DFT results

DFT-PBEsol run on orthorhombic CuTaS3 (space group No. 62) finished: volume = 19 Å³/atom [experimental value: volume 19.80 Å³/atom (diffraction)]
DFT (LDA) run on Ti2SSe3, 2D sheet (remark: doubtful) finished: work function = 5.6 eV
LDA (VWN) run on hexagonal molybdenum mononitride (MoN) (space group No. 194) finished: density of states within about 0.2 eV of the Fermi level = 0.395 states/eV per atom
r2SCAN+rVV10 run on Pb2BiTaO6 (space group Pmm2) (remark: doubtful: it includes the strain energy of another functional's geometry) finished: formation energy = -1.9 eV/atom
DFT-PBE run on orthorhombic Hf2NbSe6 (space group No. 71) finished: density = 7.559 g/cm³, mean distance to the nearest neighbour = 2.735 Å, lattice constant a = 4.897 Å, lattice constant b = 6.629 Å, lattice constant c = 12.50 Å, mean distance from the Nb site to its 8 nearest neighbours = 2.790 Å
DFT-PBE run on YbMg2Bi2 (space group P-3m1), -1.2% biaxial strain in the (0001) plane finished: lattice constant a = 4.708 Å, lattice constant c = 7.718 Å, density = 7.168 g/cm³, mean distance to the nearest neighbour = 2.989 Å, shortest distance from Bi to its first shell of neighbours = 2.918 Å, longest distance from Bi to its first shell of neighbours = 3.273 Å [experimental value: unstrained YbMg2Bi2 (P-3m1): a = 4.732, c = 7.652 Å (single crystal, single-crystal X-ray diffraction at 200 K)]
DFT (LDA) run on Au5PdSn2 (space group Pmm2) finished: volume = 18 Å³/atom
MACE-MPA-0 (machine-learned potential) run on orthorhombic SrCaNi5Zn5 (space group No. 35) finished: formation energy = -0.2 eV/atom
DFT-r2SCAN run on monoclinic CdCo2O3 (space group No. 11) finished: largest spin moment on one atom = 2.550 μB
DFT-PBEsol run on rhombohedral silver cobaltite (AgCoO2) (space group No. 166), +1.5% strain along [0001], no Poisson relaxation finished: lowest optical phonon at the zone centre (negative if imaginary) = 88.50 cm⁻¹
DFT-PBE run on orthorhombic YV2Fe5Co5 (space group No. 44) finished: largest spin moment on one atom = 2.010 μB
DFT-r2SCAN run on rhombohedral Li2Sr6SbAsO12 (space group No. 148) finished: hole mass (harmonic mean over directions) = 2.133 m_e